{"formula": "monoclinic AuSbS₂", "sg": "C2/c", "xc": "DFT (PBE)", "theoretical bandgap [eV]": 1.36}
{"formula": "hexagonal titanium disulfide (TiS₂)", "sg": "P6₃mc", "xc": "DFT (PBE)", "remark": "doubtful: it includes the strain energy of another functional's geometry", "ΔHf [eV per atom]": -1.36, "measured": "TiS2 (P-3m1): formation enthalpy = -426.9 kJ/mol (powder, combustion calorimetry)"}